First-principles data

| Compound | Symmetry | System | measured | Functional | Remark | Result |
|---|---|---|---|---|---|---|
| ordered In0.75Ga0.25P0.75As0.25 | No. 8 | - | - | DFT-HSE06 | - | lattice constant a 13.69 Å; lattice constant b 4.128 Å; lattice constant c 7.166 Å; density 4.844 g/cm³; mean distance to the nearest neighbour 2.480 Å; β of the conventional cell 99.90 ° |
| Cs2LiScCl6 | Fm-3m | at 1 GPa | Cs2LiScCl6 (R-3m) at ambient pressure: volume = 27.66 Å³/atom (diffraction) | SCAN+rVV10 | - | volume 25.4 Å³ per atom |
| ScGeS | No. 129 | - | - | DFT-HSE06 | - | calculated band gap 0.00 eV |
| InScLiCa | No. 216 | - | - | DFT-PBEsol | - | elastic constant C44 40.33 GPa; Poisson's ratio (Hill average) 0.240; longitudinal speed of sound in a polycrystal 4.710 km/s; transverse speed of sound in a polycrystal 2.755 km/s; elastic Debye temperature 315.5 K |
| AuLiH2 | No. 166 | uniaxial strain ε = +1.5% along [0001] | - | B1WC | - | calculated band gap 1.05 eV |
| CuAgF6 | No. 149 | under +3.6% shear between [11-20] and [1-100] | - | HISS | - | largest spin moment on one atom 1.328 μB; energy relative to the unstrained cell 1.636 meV/atom; shear stress 1.271 GPa |
| SnPbSSe | No. 10 | biaxial ε_∥ = -0.8%, (010) plane | - | DFT-r2SCAN | without LO-TO splitting | top optical phonon 205 cm⁻¹ |
| Ir6Zn3ZrAl2 | Immm | +1.5% biaxial strain in the (100) plane, other dimensions held | - | r2SCAN+SOC | - | density of states within about 0.4 eV of the Fermi level 0.244 states/eV per atom |
| Pd2La2PSbO2 | No. 99 | - | - | DFT-PBEsol | - | elastic constant C33 90.06 GPa; elastic constant C44 39.31 GPa; Poisson's ratio (Hill average) 0.314; longitudinal speed of sound in a polycrystal 4.264 km/s; transverse speed of sound in a polycrystal 2.221 km/s; elastic Debye temperature 279.1 K |
| WCdCa2O6 | No. 146 | - | - | DFT-r2SCAN | - | density 5.979 g/cm³; mean distance to the nearest neighbour 2.029 Å; lattice constant a 5.637 Å; mean distance from the W site to its 6 nearest neighbours 1.929 Å |
| ZnErAsO | No. 166 | - | - | DFT-PBEsol | - | energy of formation -1.76 eV per atom |
| ZnAl3Ca | No. 107 | in the unit cell of CaMg3Zn | - | DFT-HSE06 | - | density of states within about 0.2 eV of the Fermi level 0.265 states/eV per atom |
| InAlP2 | P-4m2 | +1.5% biaxial strain in the (100) plane | - | DFT-r2SCAN | - | static permittivity 11.2 |
| Al3Rh2Ir | No. 123 | - | - | TPSS | - | volume 13.4 Å³ per atom |
| ordered Ge0.5Si0.5O2 | No. 65 | biaxial ε_∥ = -0.8%, (010) plane | - | MACE-MPA-0 (machine-learned potential) | - | energy relative to the unstrained cell 2.668 meV/atom; mean in-plane stress, positive in tension -6.128 GPa |
| Al3PtNb2 | No. 65 | - | - | r2SCAN+SOC | - | density of states within about 0.2 eV of the Fermi level 0.366 states/eV per atom |